First-principles data

crystal	space group	system	theory	result	experimental value
CuGaTeS	Cc	+2% biaxial strain in the (001) plane	HSE	calculated smallest direct gap 1.619 eV; energy relative to the unstrained cell 4.149 meV/atom; mean in-plane stress, positive in tension 1.573 GPa	-
SrAg$_{2}$GeS$_{4}$	No. 31	+1.5% equibiaxial strain in (100)	HSE	calculated smallest direct gap 2.699 eV; energy relative to the unstrained cell 0.677 meV/atom; mean in-plane stress, positive in tension 0.363 GPa	-
C$_{6}$Al$_{2}$Cl$_{10}$N$_{2}$S$_{4}$	No. 2	4.5 GPa	HISS	calculated smallest direct gap 1.804 eV	-
GeCl3	R-3	at 3 GPa	GW (G0W0 from HSE06)	calculated smallest direct gap 6.878 eV; median energy of the optical transitions 12.28 eV	-
BaTaNO$_{2}$	No. 74	-	MGGAC	calculated smallest direct gap 0.942 eV	-
Pb5S2SeTe2	I4mm	-	HSE	calculated smallest direct gap 1.032 eV	-
C2H12Ga2N2	P21/c	at 1 GPa	HSE06+D3	calculated smallest direct gap 6.034 eV	-
Ga$_{4}$Al$_{3}$NAs$_{6}$	No. 160	-	HSE	calculated smallest direct gap 0.411 eV	-
BaLa$_{2}$Nb$_{2}$O$_{9}$	No. 139	uniaxially strained by +1% along [100]	HSE	calculated smallest direct gap 3.178 eV; energy relative to the unstrained cell 1.100 meV/atom; uniaxial stress, positive in tension 2.626 GPa	-
ilmenite CdTiO3	R-3	-	GGA-PBEsol	calculated smallest direct gap 3.085 eV	CdTiO3 (R-3): band gap = 3.98 eV (film, 125.07 nm, UV-Vis transmission)
ordered Ga$_{0.5}$Al$_{0.5}$As	No. 25	-	r²SCAN	calculated smallest direct gap 1.560 eV	-
CaBi$_{2}$HfO$_{6}$	No. 146	8 GPa	RS-DDH	calculated smallest direct gap 4.587 eV; median energy of the optical transitions 8.068 eV	-
IrSbTe	No. 198	under biaxial strain of +2% in the (111) plane, other dimensions fixed	r²SCANh	calculated smallest direct gap 1.754 eV	-
C6H16I2N2Pd	C2/c	at 1 GPa	DFT-LDA	calculated smallest direct gap 1.598 eV	-
GeSe$_{2}$	No. 122	6 GPa	r²SCANh	calculated smallest direct gap 2.299 eV	GeSe2 (P21/c) at ambient pressure: band gap = 2.5 eV (crystalline)
C$_{2}$H$_{4}$O$_{2}$SSe	No. 7	4.5 GPa	HSE06+D3(BJ)	calculated smallest direct gap 4.279 eV; hole mass (harmonic mean over directions) 1.144 m_e	-
Na2H4InO4F	P4/nmm	-	r²SCAN	calculated smallest direct gap 3.863 eV	-
CH$_{7}$Ga$_{3}$O	No. 2	-3.6% equibiaxial strain in (010)	r²SCAN+D3(BJ)	calculated smallest direct gap 3.041 eV	-
In$_{3}$GaSe$_{3}$S	No. 8	-1% equibiaxial strain in (100)	r²SCAN	calculated smallest direct gap 1.295 eV	-
SnS2	R-3m	+2.4% uniaxial strain along [1-100]	B1WC	calculated smallest direct gap 2.311 eV	unstrained SnS2 (CdI2 type, P-3m1): smallest direct gap = 2.88 eV (single crystal, forbidden direct transitions, optical absorption)
C$_{16}$H$_{16}$N$_{2}$Se$_{4}$	No. 2	in the C$_{16}$H$_{16}$N$_{2}$S$_{4}$ lattice	rVV10	calculated smallest direct gap 1.097 eV	-
CS$_{2}$	No. 167	1 GPa	DD-r²SCANH	calculated smallest direct gap 5.181 eV; median energy of the optical transitions 6.777 eV	-
BaAl$_{2}$ZrO$_{6}$	No. 148	-	HSE	calculated smallest direct gap 5.611 eV; median energy of the optical transitions 11.73 eV	-
ilmenite-type ZnSiO$_{3}$	No. 148	under biaxial strain of +2% in the (10$\bar{1}$0) plane, other dimensions fixed	HSE12	calculated smallest direct gap 6.141 eV	-